hexagonal WTaN2 (P-6m2, No. 187), neutral nitrogen self-interstitial, 36 atoms per supercell
functional: r2SCAN
density of states within about 0.4 eV of the Fermi level: 0.336 states/eV per atom

KNaNb2O6 (R3)
functional: PBE
volume: 14.5 Å³/atom

cubic ordered InSb0.25P0.75 (P-43m, No. 215)
functional: PBE
Vickers hardness (empirical estimate): 3.923 GPa
longitudinal speed of sound in a polycrystal: 4.207 km/s
transverse speed of sound in a polycrystal: 2.313 km/s
elastic Debye temperature: 250.4 K

hexagonal KSr2AsI2 (P-6m2, No. 187), (11-20) surface plane, 9.0-Å-thick slab
functional: PBEsol+D3(BJ)
calculated band gap: 0.91 eV

HfMoN2 (P-6m2), Zr substituting for Hf, 11.1% Zr
functional: PBEsol
lattice constant a: 2.976 Å
lattice constant c: 5.503 Å
mean distance from the doped site to its 6 nearest neighbours: 2.275 Å
change in volume per atom: 0.177 %

cubic ordered Sn0.625Ge0.375 (P-43m, No. 215), arsenic dopant on a germanium site, 1 out of 12
functional: PBE
remark: doubtful: it includes the strain energy of another functional's geometry
substitution energy: -0.06 eV

orthorhombic LaWB4 (Cmmm, No. 65)
functional: PET-MAD-S 1.6 (machine-learned potential)
elastic Debye temperature: 614.6 K

rhombohedral NbSiC2 (R3m, No. 160), (11-20) surface plane, 4.8-Å-thick slab
functional: PBEsol
surface energy: 1.99 J/m2

tetragonal ordered BaMo0.5W0.5O4 (I-4, No. 82)
functional: r2SCAN
volume: 16.8 Å³/atom

rhombohedral NaCrSSe (R3m, No. 160), (11-20) surface plane, 5.5-Å-thick slab
functional: CHGNet 0.3.0 (machine-learned potential)
surface energy: 0.38 J/m2

AlSb, (110) surface plane, 10.9-Å-thick slab
functional: HSEsol
ionization potential: 5.33 eV
experimental value: ionisation energy 5.15 eV (single crystal, (110) face, photoelectric threshold)

monoclinic ordered Zr0.5Ti0.5SSe (Pm, No. 6), two-dimensional crystal, 2 ML
functional: optB88-vdW
remark: doubtful: the gap is so narrow that the bands may be crossed or inverted
calculated smallest direct gap: 0.122 eV

Sb2SeTe2, neutral tellurium vacancy defect in a sheet, 35 atoms per supercell
functional: PBE+D3(BJ)
remark: doubtful
ionization potential: 4.47 eV

monoclinic ordered YTa0.5Nb0.5O4 (C2, No. 5), neutral oxygen self-interstitial, vs. pure elements, 24 atoms/cell
functional: PBE
formation energy: 1.52 eV

monoclinic TiSnS4 (P2/m, No. 10), two-dimensional crystal, 1 monolayer
functional: vdW-DF-cx
work function: 6.24 eV

HfNbAlC (P-3m1), Sc substituting for Hf, 1 in 8
functional: PET-OMat-S (machine-learned potential)
substitution energy: 0.44 eV

double perovskite Cs2AgInBr6 (Fm-3m, No. 225)
functional: MACE-MPA-0 (machine-learned potential)
volume: 35.5 Å³/atom

Mg4PdZn (C2/m)
functional: PBEsol
remark: doubtful: it includes the strain energy of another functional's geometry
formation energy: -0.26 eV/atom

orthorhombic ordered Ga0.2Al0.8P (Imm2, No. 44), (100) surface plane, 7.8-Å-thick slab
functional: r²SCAN+rVV10
surface energy: 1.13 J/m2

tetragonal ordered CdS0.5Se0.5 (P-4m2, No. 115), at a (001) biaxial strain of +3%
functional: PBEsol
lattice constant a: 4.341 Å
lattice constant c: 5.646 Å

scheelite-type PbMoO4
functional: PBEsol
hole mass (harmonic mean over directions): 1.313 m_e

hexagonal TaN (P-62m, No. 189)
functional: RPBE
remark: doubtful: it includes the strain energy of another functional's geometry
formation energy: -0.99 eV/atom
experimental value: TaN (hexagonal): formation enthalpy -251 kJ/mol (298 K)

tetragonal Co9S8 (I4/mmm, No. 139), neutral cobalt-on-sulfur antisite (4-fold site), 34 atoms per supercell
functional: LDA
density of states within about 0.4 eV of the Fermi level: 0.538 states/eV per atom
spin polarisation near the Fermi level: -1.14 %
net spin moment of the cell: 5.332 μB
largest spin moment on one atom: 2.079 μB

Ba3Al2Si2 (Immm)
functional: MACE-MPA-0 (machine-learned potential)
volume: 31.3 Å³/atom
experimental value: volume 29.86 Å³/atom (diffraction)

orthorhombic Si2GeO6 (C222, No. 21)
functional: PBEsol
remark: doubtful: it includes the strain energy of another functional's geometry
energy of mixing from SiO2 and GeO2 in the P6222 structure: 3.264 meV/atom

cubic MnCoSn2 (Fm-3m, No. 225), lead dopant on a tin site, 6.25% Pb substitution
functional: PBEsol
remark: not the ground state
lattice constant a: 6.337 Å
mean distance from the doped site to its 8 nearest neighbours: 2.838 Å
change in volume per atom: 1.268 %

hexagonal Ca2Sn (P6_3/mmc, No. 194)
functional: PET-MAD-S 1.6 (machine-learned potential)
volume: 29.9 Å³/atom

orthorhombic Ga2AlAsSb2 (Imm2, No. 44), (010) surface plane, 8.5-Å-thick slab
functional: PBEsol
electron affinity: 4.08 eV

rhombohedral ordered Hf0.5Zr0.5C (R-3m, No. 166), chlorine dopant on a carbon site, 1 out of 14
functional: PBEsol
density of states within about 0.4 eV of the Fermi level: 0.189 states/eV per atom

cubic MgAg6Cl8 (Fm-3m, No. 225), neutral chlorine vacancy defect (6-fold site), vs. pure elements, 30 atoms/cell
functional: LDA
remark: doubtful: it includes the strain energy of another functional's geometry
formation energy: 1.80 eV

B2 ScRh (Pm-3m, No. 221), neutral rhodium vacancy defect, 32 atoms per supercell
functional: r2SCAN
remark: doubtful
net spin moment of the cell: 1.074 μB

orthorhombic CoNiGeSi (Pmn2_1, No. 31), (010) surface plane, 5.3-Å-thick slab
functional: PBE
mean distance to the nearest neighbour: 2.349 Å
distance between the film's outermost nuclei: 4.615 Å
shortest distance between two atoms: 2.312 Å